Simulation summary

r2SCAN meta-GGA run on YAuZn4 in P-6m2 finished: volume = 17.3 Å³/atom
r2SCAN+U+rVV10 run on SnVO2 in P-1 finished: volume = 15.4 Å³/atom
r2SCAN+U run on BaCo2GeO6 in C2/m finished: volume = 12.7 Å³/atom
HSE06 hybrid DFT run on Ca2MgZnAs2Cl2 in P21/m finished: volume = 26.3 Å³/atom
r2SCAN+U run on Mg2Nb2VO8 in C2/c finished: volume = 11.2 Å³/atom
r2SCAN meta-GGA run on Li5(O2)6 in P2/m finished: volume = 10.0 Å³/atom
r2SCAN meta-GGA run on Mo3Mn2C in P4132 finished: volume = 13.3 Å³/atom
r2SCAN meta-GGA run on BiAlO3 in P21/c, no spin finished: volume = 15.6 Å³/atom
r2SCAN+rVV10 run on Ti4VTe4 in I4/m finished: volume = 21.1 Å³/atom
rev-vdW-DF2 run on (CH3F)2(Cl2) in C2/m finished: volume = 13.4 Å³/atom
r2SCAN meta-GGA run on Ca6Pt3Ge5P10 in P-1 finished: volume = 21.1 Å³/atom
r2SCAN+U run on PbFe4TeO9 in Pmc21 finished: volume = 13.6 Å³/atom
r2SCAN+U+rVV10 run on Cs3NiCl5 in I4/mcm finished: volume = 33.2 Å³/atom
r2SCAN+rVV10 run on NbAl2C3 in R-3m finished: volume = 11.8 Å³/atom
r2SCAN meta-GGA run on La2ScNiPt2C4 in P4/mmm finished: volume = 16.9 Å³/atom
r2SCAN+rVV10 run on CoGaTaS5 in P-3m1 finished: volume = 18.4 Å³/atom
r2SCAN meta-GGA run on Fe3H in P4/nmm finished: volume = 9.3 Å³/atom
r2SCAN meta-GGA run on Ce3EuErN5 in C2/m finished: volume = 15.9 Å³/atom
r2SCAN+rVV10 run on Be2TeSe in P4/nmm finished: volume = 24.7 Å³/atom
r2SCAN+rVV10 run on La4NiSb5 in P4/nmm finished: volume = 30.6 Å³/atom
r2SCAN meta-GGA run on BeGa2SiN4 in C2221 finished: volume = 10.1 Å³/atom
r2SCANh run on W2O5I2 in C2/c finished: volume = 20.4 Å³/atom
r2SCAN meta-GGA run on Mn2Co4SiAs in P21/m finished: volume = 12.2 Å³/atom
r2SCAN+rVV10 run on NbVS3 in P-3 finished: volume = 17.3 Å³/atom
r2SCAN meta-GGA run on VPt2Al3 in P21/m finished: volume = 15.2 Å³/atom
r2SCAN+rVV10 run on GeSb2Se5 in P21/c finished: volume = 28.4 Å³/atom
r2SCAN meta-GGA run on Fe7Sn in Im-3m finished: volume = 12.8 Å³/atom
r2SCAN+rVV10 run on Sn2SiO6 in P42/mnm finished: volume = 10.4 Å³/atom
r2SCAN+rVV10 run on AlOI in Pca21 finished: volume = 22.6 Å³/atom
r2SCAN meta-GGA run on Rh(BF4)F2 in C2/m finished: volume = 12.6 Å³/atom
r2SCAN+U run on Mg12Ni3O16 in I4/mmm finished: volume = 9.4 Å³/atom
r2SCAN+rVV10 run on simple hexagonal Sn, no spin finished: volume = 27.0 Å³/atom; vs experiment: Sn (I41/amd): volume = 27.05 Å³/atom (diffraction)